First-principles data

With r2SCAN+rVV10, we obtain for As4S5 in P21/m a formation enthalpy of -0.16 eV per atom.
With the study of doping limits (r2SCAN+rVV10, against HSE06's band edges), we obtain for Bi3InS6 in P21/m an upper limit of the Fermi level under n-type doping, measured down from the CBM of 0.34 eV.
With r2SCAN, we obtain for a (0 0 1)-oriented surface of Sr2ErBiO6 in P21/c (remark: from the mean of two faces 1.3 eV apart; about 1.3 eV more on a face of like energy; 4f levels left out) a χ (semilocal DFT) of 2.37 eV and an ionization energy (IE) calculated with a semilocal XC functional of 5.33 eV.
With r2SCAN, we obtain for KSn3As3 in Pnma (remark: no self-trapped carrier was found) an energy gain upon hole self-trapping of 0.00 eV.
Experiment gives BaIrO3 (Pm-3m) a volume of 13.79 Å³/atom (diffraction). Calculations on BaIrO3 in C2/c with r2SCAN yield a V/N of 13.7 A^3/atom.
In experiments on Ag2CdGeS4 (orthorhombic, Pna2_1, Pna21), the band gap is 2.32 eV. With HSE06, we obtain for Ag2CdGeS4 in Pmn21 a calculated direct gap E_g^dir of 1.76 eV.
Calculations on LaMg6Sn2 in P4/mmm with r2SCAN yield a bulk modulus K of 48 GPa.
With r2SCAN, we obtain for Li2MgIr in P-43m a V/N of 14.6 A^3/atom.
With r2SCAN, we obtain for Sc6N5H in C2/m a formation enthalpy of -1.92 eV per atom.
With r2SCAN, we obtain for the (301) surface of YPd8 in I4/mmm a r2SCAN-calculated energy of nondissociative adsorption of H2S of -0.79 eV.
Calculations on Li24RuNb7O28 in P1 with r2SCAN yield a volumetric mass density of 3.90 g/cc, an energy relative to competing phases of 120 meV atom⁻¹ and an E_coh per atom of 5.19 eV per atom.
With r2SCAN, we obtain for a (0 0 1)-oriented surface of Rb2Nb3Cl9 in C2/m a γ_surf of 0.08 J m-2.
Calculations on a (1 7 0)-oriented surface of LaIrIn2 in Cmcm with r2SCAN yield a work function φ of 3.43 eV.
Calculations on Al on Si's site in 2H-SiC in P63mc with a hydrogen-like model (on r2SCAN's band mass) (remark: a hydrogen-like estimate) yield an acceptor CTL w.r.t. VBM of 0.16 eV and an ionisation energy of the defect's deepest level with respect to the closer band edge of 0.16 eV.
With r2SCAN, we obtain for the (111) surface of Zr2CdAl in P4/mmm a γ_surf of 1.57 J m-2.
With r2SCAN+U, we obtain for a (1 0 0)-oriented surface of CrVMoO7 in P-1 (on: anion) a H adsorption energy at an anion site of -0.54 eV.